When tetragonal Mg4GeS5 (space group I4) is calculated with r2SCAN, the cell volume per atom is 18.2 Å^3/atom.
When monoclinic HfSc2Se4 (space group C2/m) is calculated with r2SCAN+rVV10, the cell volume per atom is 22.6 Å^3/atom.
We ran rev-vdW-DF2 on Nowotny–Juza ZnLiN and found that its cell volume per atom is 9.8 Å^3/atom. Experiment gives it a volume of 9.67 Å³/atom (diffraction).
When Ba2N (space group P-31m) is calculated with r2SCAN, the cell volume per atom is 30.4 Å^3/atom. As measured, Ba2N (R-3m) has a volume of 35.03 Å³/atom (293 K, diffraction).
When hexagonal NaSe (space group P63/mmc) is calculated with r2SCAN+rVV10, the cell volume per atom is 24.6 Å^3/atom.
When tetragonal Tl3CaO (space group P4/mmm) is calculated with r2SCAN+rVV10, the cell volume per atom is 23.0 Å^3/atom.
When rhombohedral MoCd2MgO6 (space group R3) is calculated with r2SCAN, the cell volume per atom is 12.2 Å^3/atom.
We ran r2SCAN+D4 on alpha-HIO3 and found that its cell volume per atom is 12.2 Å^3/atom. Experimentally, it has a volume of 12.59 Å³/atom (diffraction).
When monoclinic MoVKO6 (space group Cm) is calculated with r2SCAN, the cell volume per atom is 14.6 Å^3/atom.
When NaAlWO5 (space group Cc) is calculated with PBEsol, the cell volume per atom is 12.5 Å^3/atom.
When cubic PtRhLiGe (space group F-43m) is calculated with r2SCAN, the cell volume per atom is 13.1 Å^3/atom.
We ran r2SCAN+D4 on monoclinic AlCdS2 (space group C2/m) and found that its cell volume per atom is 24.5 Å^3/atom.
We ran r2SCAN+rVV10 on cubic YRb3F6 (space group Fm-3m) and found that its cell volume per atom is 21.4 Å^3/atom. Experimentally, YRb3F6 (I4/mmm) has a volume of 20.16 Å³/atom (diffraction).
When orthorhombic Pb2AgMgY2 (space group Immm) (spin polarisation off) is calculated with r2SCAN, the cell volume per atom is 25.7 Å^3/atom.
When orthorhombic BeAgF3 (space group Cmc21) is calculated with r2SCAN+rVV10, the cell volume per atom is 11.7 Å^3/atom.
When AlO(OH) (space group R3m) is calculated with r2SCAN+rVV10, the cell volume per atom is 7.8 Å^3/atom. When AlO(OH) (Pnma) is measured, the volume is 7.38 Å³/atom (diffraction).
When cubic Pt4PaGe12 (space group Im-3) is calculated with r2SCAN, the cell volume per atom is 18.7 Å^3/atom.
When monoclinic Nb3Ca2TlO10 (space group P21/c) is calculated with r2SCAN, the cell volume per atom is 13.9 Å^3/atom.
We ran r2SCAN on cubic LuO (space group Fm-3m) and found that its cell volume per atom is 12.8 Å^3/atom.
We ran r2SCAN on tetragonal ZnBaLi7 (space group P4/mmm) and found that its cell volume per atom is 24.9 Å^3/atom.
When Li3Be2(N3)N2 (space group Pc) is calculated with r2SCAN, the cell volume per atom is 9.9 Å^3/atom.
We ran r2SCAN+rVV10 on tetragonal ZnLa2Sb4 (space group P-4m2) and found that its cell volume per atom is 28.4 Å^3/atom.
We ran PBEsol on tetragonal SnTiTe (space group P4/nmm) and found that its cell volume per atom is 21.7 Å^3/atom.
We ran r2SCAN on triclinic Al2Cu2Si3P7 (space group P1) and found that its cell volume per atom is 18.5 Å^3/atom.
We ran r2SCAN+rVV10 on rhombohedral SmLiSe2 (space group R-3m) and found that its cell volume per atom is 23.9 Å^3/atom.
When rhombohedral BiAsTe2Se (space group R3m) is calculated with r2SCAN+rVV10, the cell volume per atom is 29.6 Å^3/atom.
We ran HSE06+D3 on monoclinic AlN2H6Br3 (space group C2/m) and found that its cell volume per atom is 13.7 Å^3/atom.
We ran r2SCAN on rhombohedral CdNaAsTe3 (space group R3m) and found that its cell volume per atom is 30.9 Å^3/atom.
When AgTcO4 (space group I41/amd) is calculated with r2SCAN+rVV10, the cell volume per atom is 15.0 Å^3/atom. In experiments on AgTcO4 (I41/a), the volume is 13.84 Å³/atom (100 K, diffraction).
We ran r2SCAN on NaPH2S4 (space group P21) and found that its cell volume per atom is 20.7 Å^3/atom.
We ran HSE06 on Lu2TeO6 (space group P42/mnm) and found that its cell volume per atom is 13.1 Å^3/atom.
We ran r2SCAN+U on trigonal NiLi2F6 (space group P312) and found that its cell volume per atom is 10.0 Å^3/atom.